| crystal | symmetry | system | method | V/N [A^3/atom] | expt. |
|---|---|---|---|---|---|
| Cd2Hg2SeTe3 | P3m1, no. 156 | - | LAK | 36 | - |
| Pb3HgTe4 | P4/mmm | at 4 GPa | SCAN | 30 | - |
| Cu2MgF8 | I422, no. 97 | - | r2SCAN | 11 | - |
| Cd4SiGe3N8 | P-4, no. 81 | - | HSE06 | 13 | - |
| BeCd3Se4 | R3m, no. 160 | - | r2SCAN | 26 | - |
| Pb5SO8 | P21/c | - | PET-OMAD-S (machine-learned potential) | 18 | volume 17.52 Å³/atom (diffraction) |
| Al2Ga2NSb3 | C2, no. 5 | - | MACE-MPA-0 (machine-learned potential) | 24 | - |
| CdTe | P42/mnm, no. 136 | - | PBEsol | 36 | CdTe (F-43m): volume 34.01 Å³/atom (diffraction) |